{"compound": "rhombohedral germanium telluride", "system": "biaxial ε_∥ = +3%, (11-20) plane", "method": "DFT (r2SCAN)", "calculated min. direct gap [eV]": 0.964}
{"compound": "rhombohedral HfSiC2", "space_group": "#160", "system": "lattice fixed to that of TiSiC2", "method": "DFT-LDA", "calculated min. direct gap [eV]": 1.154}
{"compound": "tetragonal rutile tin dioxide", "system": "biaxial ε_∥ = -0.5%, (001) plane", "method": "MS2", "calculated min. direct gap [eV]": 1.446, "measured": "unstrained SnO2 (tetragonal, P42/mnm): band gap 3.54 eV (300 K)"}
{"compound": "tetragonal Li2CaPbO4", "space_group": "#121", "system": "lattice fixed to that of Li2CaGeO4", "method": "HSE06@PBE", "calculated min. direct gap [eV]": 3.225}
{"compound": "galena (PbS)", "space_group": "Fm-3m", "system": "+3% biaxial strain in the (111) plane", "method": "DFT (PBEsol)", "remark": "doubtful: the gap is so narrow that the bands may be crossed or inverted", "calculated min. direct gap [eV]": 0.373, "measured": "unstrained PbS (rocksalt, Fm-3m): smallest direct gap 0.41 eV (300 K)"}
{"compound": "AlBAs2", "space_group": "P-4m2", "method": "PBE+D3(BJ)", "calculated min. direct gap [eV]": 0.787}
{"compound": "tetragonal calcium carbide (CaC2)", "space_group": "#139", "system": "biaxial ε_∥ = +0.8%, (100) plane", "method": "DFT (PBEsol)", "calculated min. direct gap [eV]": 2.154}
{"compound": "zinc-blende boron phosphide", "space_group": "#216", "system": "-1% axial strain in the [111] direction", "method": "GW (G0W0@PBE)", "calculated min. direct gap [eV]": 4.209, "measured": "BP (F-43m): smallest direct gap 4.25 eV (film, photo- and electroreflectance)"}
{"compound": "tetragonal In2AlPSb2", "space_group": "#119", "method": "DFT (PBEsol)", "calculated min. direct gap [eV]": 0.197}
{"compound": "trigonal InAlN2", "space_group": "#156", "method": "r2SCAN0", "calculated min. direct gap [eV]": 3.072, "measured": "Al0.5In0.5N (alloy, wurtzite, P63mc): optical gap 2.56 eV (film, sputtered on sapphire, degenerate n-type 10^20-10^21 cm-3, Burstein-Moss shifted)"}
{"compound": "cristobalite-type BAsO4", "space_group": "I-4", "system": "at 5 GPa", "method": "DFT (PBEsol)", "calculated min. direct gap [eV]": 4.825}
{"compound": "wurtzite GaN", "space_group": "P63mc", "system": "-3% uniaxial strain along [0001], other dimensions held", "method": "r2SCANh", "calculated min. direct gap [eV]": 3.260, "measured": "unstrained GaN (P63mc): band gap 3.4 eV (bulk)"}
{"compound": "zinc-blende aluminum phosphide", "system": "at a pressure of 1 GPa", "method": "hybrid DFT (HSE06)", "calculated min. direct gap [eV]": 4.304, "measured": "AlP (zincblende, F-43m) at ambient pressure: smallest direct gap 3.62 eV (298 K)"}
{"compound": "NaCl-type calcium sulfide", "system": "biaxial ε_∥ = +1.6%, (111) plane", "method": "DFT-LDA", "calculated min. direct gap [eV]": 2.812, "measured": "unstrained CaS (NaCl type, Fm-3m): smallest direct gap 5.34 eV (single crystal, 2 K, direct gap at X point)"}
{"compound": "zinc-blende InP", "space_group": "F-43m", "system": "+3% uniaxial strain along [001], other dimensions held", "method": "rev-vdW-DF2", "remark": "doubtful: the gap is so narrow that the bands may be crossed or inverted", "calculated min. direct gap [eV]": 0.105, "measured": "unstrained InP (sphalerite, F-43m): band gap 1.35 eV (at Γ)"}
{"compound": "calcite calcium carbonate", "system": "at a pressure of 5 GPa", "method": "DFT (PBEsol)", "calculated min. direct gap [eV]": 5.132}